Computed values

## NiAs-type ScTe in P63/mmc, No. 194
DFT (PBEsol) results
volume: 24.4 Å³ per atom

## Be2C3 in Pnnm, No. 58
MACE-MPA-0 (machine-learned potential) results
remark: doubtful: it relaxed to a cell whose proportions differ from the given one's by over 8%
formation energy: 0.36 eV per atom

## tetragonal SrSnO3 in I4/mcm, No. 140
HSE06+BSE results
reflectance at 589 nm: 11.69 %
refractive index at 589 nm: 2.039

## Hf3Ge2 in P4/mbm, No. 127, -3.6% (001) biaxial strain
rSCAN results
calculated band gap: 0.00 eV
measured: unstrained Hf3Ge2 (P4/mbm): band gap 0 eV (metallic, no gap)

## CdHfN2 in I41/amd, No. 141
WC results
elastic constant C33: 215.2 GPa
elastic constant C44: 101.5 GPa
Poisson's ratio (Hill average): 0.291
longitudinal speed of sound in a polycrystal: 5.473 km/s
transverse speed of sound in a polycrystal: 2.973 km/s
elastic Debye temperature: 424.9 K

## In7N2PAs4 in Imm2, at 1.5 GPa
r2SCAN meta-GGA results
lattice constant a: 4.068 Å
lattice constant b: 4.070 Å
lattice constant c: 39.48 Å
density: 5.908 g/cm³
mean distance to the nearest neighbour: 2.439 Å
shortest distance from As to its first shell of neighbours: 2.579 Å

## MgZrO3 in R-3c, No. 167
rigid-ion Morse (force field) results
volume: 12.1 Å³ per atom

## TaVO5 in Pmc21, No. 26, +3% (001) biaxial strain
DFT-LDA results
remark: doubtful
hole mass (harmonic mean over directions): 5.604 m_e